DFT results

Within r2SCAN+rVV10, ordered CdSe0.75S0.25 (space group Pmn21, no. 31) is found to have a formation energy of -0.7 eV/atom.
Within Boltzmann equation in r2SCAN+U, Zn3CoFe8O16 (space group P-4m2, no. 115) is found to have a mean width of the phonons, as a share of their frequency, in r2SCAN+U at 300 K of 1.9 %.
Within r2SCAN+rVV10, AuI2 (space group P-1, no. 2) is found to have a formation energy of 0.0 eV/atom.
Cd2ZnTe3 (space group Cc, no. 9) (temperature: 900, bands: hse06, doping: 19) was studied in r2SCAN's bands fitted to HSE06's (with spin-orbit coupling), where its band gap of the bands used, in HSE06 with spin-orbit coupling, negative for an overlap equals 1.46 eV.
Within AMSET (on HSE06's bands), wurtzstannite Cu2HgGeS4 is found to have a mobility of electrons in the photodiode of 319.9 cm²/(V s) and a mobility of holes in the photodiode of 24.9 cm²/(V s).
Within a learned potential, Reuss's bound at 300 K, on a structure that the potential relaxed and DFT didn't, Ga2Si2O7 (space group C2/c, no. 15) is found to have a Reuss bulk modulus at 300 K by a learned potential of 119.5 GPa.
La2SnO5 (space group Pnma) was studied in r2SCANh, where its calculated band gap equals 4.4 eV.
Within Boltzmann transport at a constant relaxation time (r2SCAN's bands fitted to HSE06's, with spin-orbit coupling), Cu2MgGeTe4 (space group I-42m, no. 121) (temperature: 300, bands: hse06, doping: 19) is found to have a Seebeck coefficient with 10¹⁹ holes per cm³ at 300 K from the bands alone of 251 μV/K, a conductivity mass with 10¹⁹ holes per cm³ at 300 K of 0.47 mₑ, a complexity factor with 10¹⁹ holes per cm³ at 300 K of 1.8, a peak power factor with holes at 300 K for 10 fs of 5.1 μW/(cm K²), a peak power factor with holes at 300 K for 10 fs along the best axis of 5.4 μW/(cm K²) and a ratio of the best axis's peak power factor with holes at 300 K to the worst axis's at that doping of 1.1.
Bi2O2(TeO3) (space group Aem2) was studied in AMSET (on r2SCAN's bands), where its mobility of electrons in the photodiode equals 6.5 cm²/(V s) and its mobility of holes in the photodiode equals 2.6 cm²/(V s).
zirconium nitride fluoride (space group P21/c, no. 14) was studied in an optimally tuned hybrid with spin-orbit coupling, where its calculated band gap equals 3.4 eV.
TiCoGe (space group P-62m, no. 189) was studied in r²SCAN, where its volume equals 14 Å³/atom.
Y2ZrO5 (11-2) (space group C2/c, no. 15) was studied in r²SCAN, where its ionization energy equals 6.0 eV.
Within HSE, YAlSe3 (space group Pm, no. 6) (temperature: 300) is found to have a lattice thermal conductivity in its best direction at 300 K by the Boltzmann equation in HSE06 of 2.75 W/(m K), a mean lattice thermal conductivity with one isotope of each element at 300 K by the Boltzmann equation in HSE06 of 1.58 W/(m K), a share of the heat-carrying phonons' scattering that is by four-phonon collisions at 300 K by the Boltzmann equation in HSE06 of 17.0 %, a free path beyond which half of the heat is carried at 300 K by the Boltzmann equation in HSE06 of 11.3 nm, a lattice thermal conductivity along a at 300 K by the Boltzmann equation in HSE06 of 0.76 W/(m K) and a lattice thermal conductivity along b at 300 K by the Boltzmann equation in HSE06 of 2.75 W/(m K).
Cu2NiTeO6 (space group I212121, no. 24) was studied in r2SCAN+U, where its calculated Kane energy of the transition across the least direct gap equals 0.00 eV, its calculated height of the onset of absorption above the band gap equals 0.05 eV, its birefringence at 589 nm equals 0.153 and its refractive index at 589 nm equals 2.45.
MgTe2O5 (space group Pbcn) was studied in PBE0, where its volume equals 15 Å³/atom. As measured, it has a volume of 14.44 Å³/atom (295 K, diffraction).
defect chalcopyrite zinc gallium sulfide (102) was studied in r2SCAN+rVV10, where its surface energy equals 0.8 J/m2.
Ti2AlN (space group P63/mmc, no. 194) was studied in r²SCAN, where its phonon-limited resistivity at 300 K along the best direction equals 15.90 μΩ cm.
Within a fit to the RPA's screening (on r2SCAN's bands), MoSb2O6 (space group P-1) is found to have an inverse range of the screening of 1.32 Å⁻¹.
Ca2Au6Si3 (10-10) (space group P-62m, no. 189) was studied in r²SCAN, where its work function equals 4.4 eV.
GaSiO3 (space group P-31m, no. 162) was studied in Boltzmann equation in r2SCAN, where its share of the lattice thermal conductivity that is tunnelling between modes at 300 K by the Boltzmann equation in r2SCAN equals 1.36 %, its ratio of the lattice thermal conductivity in r2SCAN at 300 K in the best direction to that in the worst equals 1.01, its lattice thermal conductivity in r2SCAN at 300 K in the worst direction equals 28.95 W/(m K), its mean width of the phonons, as a share of their frequency, in r2SCAN at 300 K equals 1.1 % and its mean lattice thermal conductivity at 300 K by the Boltzmann equation in r2SCAN equals 29.12 W/(m K).
Within r²SCAN, Lu2ZrO5 (space group C2/c, no. 15) is found to have a density of 7.84 g/cm³, an energy above competing phases of 68 meV/atom and a cohesive energy of 7.29 eV/atom.
Within HSE, Ba3BiRuIrO9 (space group Cc, no. 9) is found to have a calculated band gap of 1.5 eV.
Within r2SCAN, for the best-conducting or the mean polarisation, Na2InBi5 (space group I4/mmm, no. 139) is found to have an energy of the lowest plasmon for the best-conducting or the mean polarisation of 12.99 eV.
Within HSE06+D3, NiHfBr6 (space group P-31c, no. 163) (remark: without scattering by spins) is found to have a lattice thermal conductivity along a at 300 K by the Boltzmann equation in HSE06 of 1.90 W/(m K), a lattice thermal conductivity along b at 300 K by the Boltzmann equation in HSE06 of 1.90 W/(m K), a lattice thermal conductivity along c at 300 K by the Boltzmann equation in HSE06 of 0.64 W/(m K), a lattice thermal conductivity in its best direction at 300 K by the Boltzmann equation in HSE06 of 1.90 W/(m K) and a mean lattice thermal conductivity with one isotope of each element at 300 K by the Boltzmann equation in HSE06 of 1.48 W/(m K).